DFT results

Calculations on an isolated sheet of MoNbSe4 with r²SCAN yield a work function of 5.65 eV.
With GGA-PBEsol, we obtain for the (101) surface of Ni2TlS2 (space group I4/mmm) (10.7 Å film) a work function of 4.88 eV.
With WC, we obtain for the (010) surface of NbTi3CN3 (space group Cm, No. 8) (7.5 Å film) a work function of 3.12 eV.
Calculations on the (11-20) surface of θ-TaN (4.4 Å film) with GGA-PBE yield a work function of 4.17 eV. Experiment gives TaN (phase not stated) a work function of 4.3 eV (film, approximate, gate metal).
Calculations on the (10-10) surface of C14 Mg2Sr (5.6 Å film) with GGA-PBE yield a work function of 2.73 eV.
With GGA-PBEsol, we obtain for the (010) surface of TiSi (space group Cmmm, No. 65) (12.3 Å film) a work function of 3.67 eV.
Calculations on an isolated sheet of beta-MoTe2 (2 layers) with WC yield a work function of 4.54 eV. As measured, MoTe2 (1T' (monoclinic), P21/m) has a work function of 4.5 eV (film, UPS).
With r2SCAN+SOC, we obtain for the (11-20) surface of InCuO2 (space group P3m1, No. 156) (5.1 Å film) a work function of 4.67 eV.
Calculations on the (110) surface of PbZnPdRu (space group P4mm, No. 99) (4.6 Å film) with rev-vdW-DF2 yield a work function of 4.33 eV.
With GGA-PBE, we obtain for the (100) surface of D022 Al3Ti (space group I4/mmm, No. 139) (7.7 Å film) a work function of 4.34 eV.
With MS2, we obtain for an isolated sheet of HfSeTe (space group P3m1, No. 156) (3 layers) (remark: doubtful) a work function of 5.01 eV.
Calculations on the (010) surface of NiCoGeSi (space group P2_1/m, No. 11) (9.7 Å film) with GGA-PBE yield a work function of 4.63 eV.
Calculations on the (001) surface of WGeSi (space group Cmcm, No. 63) (4.6 Å film) with r²SCAN yield a work function of 4.70 eV.
Calculations on the (001) surface of fcc Cu (7.1 Å film) with GGA-PBE yield a work function of 4.40 eV. In the lab, it shows a work function of 4.59 eV (fcc, single crystal, (001) face).
Calculations on the (11-20) surface of HgGeSb2 (space group R3m) (6.7 Å film) with GGA-PBEsol (remark: doubtful) yield a work function of 4.58 eV.
With GGA-PBEsol, we obtain for the (11-20) surface of B3As2Sb (space group P3m1, No. 156) (5.2 Å film) a work function of 5.32 eV.
With GGA-PBE, we obtain for the (100) surface of Bi4AuSn4Cu (space group C2, No. 5) (9.9 Å film) a work function of 3.81 eV.
Calculations on the (11-20) surface of PdMnTe2 (space group P-3m1, No. 164) (8.3 Å film) with GGA-PBEsol yield a work function of 4.67 eV.
Calculations on a (100)-oriented slab of Hg2Ca3 (about 8 Å thick, with Mg for the outermost Hg) with GGA-PBEsol yield a work function of 3.06 eV.
With GGA-PBEsol, we obtain for the (0001) surface of C40 TaSi2 (4.4 Å film) a work function of 4.42 eV. As measured, TaSi2 (P6222) has a work function of 4.71 eV (298 K).
With GGA-PBEsol, we obtain for the (010) surface of NiPdSi (space group Amm2, No. 38) (16.9 Å film) a work function of 4.96 eV.
With RPBE, we obtain for the (0001) surface of hcp Li (12.7 Å film) a work function of 2.65 eV. When Li (bcc, Im-3m) is measured, the work function is 2.9 eV (polycrystal, field emission).
With LDA, we obtain for an isolated sheet of HfSe2 (space group P6_3/mmc, No. 194) (4 layers) (remark: doubtful: the cell may not be fully relaxed) a work function of 5.91 eV. As measured, HfSe2 (phase not stated) has a work function of 5.5 eV (6-monolayer MBE film on AlN).
Calculations on a (001)-oriented slab of Ag2Mg (about 10 Å thick ({0001} on the underlying hexagonal axes), with Sn for the outermost Ag) with GGA-PBE yield a work function of 4.03 eV.
With GGA-PBE, we obtain for the (101) surface of CoNiSi4 (space group P4/mmm) (9.3 Å film) a work function of 5.01 eV.
With GGA-PBE, we obtain for the (100) surface of V2Al5 (space group P4/mbm) (4.5 Å film) a work function of 3.83 eV.
Calculations on the (100) surface of C11b Al2Fe (7.4 Å film) with GGA-PBEsol (remark: doubtful) yield a work function of 4.26 eV.
With MS2, we obtain for a (001) film of RuCoSi2 (about 9 Å thick, with Pt for the outermost Ru) a work function of 4.82 eV.
Calculations on an isolated sheet of 2H-TaS2 (space group P6_3/mmc, No. 194) (3 layers) with PBE+D3(BJ) yield a work function of 5.93 eV. Experiment gives TaS2 (P63/mmc) a work function of 5.6 eV.
Calculations on an isolated sheet of GaNiS2Cl2 with r²SCAN (remark: doubtful) yield a work function of 5.86 eV.
Calculations on the (010) surface of PdHfSi (space group Pnma, No. 62) (5.8 Å film) with GGA-PBE yield a work function of 4.39 eV.
Calculations on the (001) surface of PtCu2 (space group I4/mmm) (19.6 Å film) with LDA yield a work function of 4.80 eV.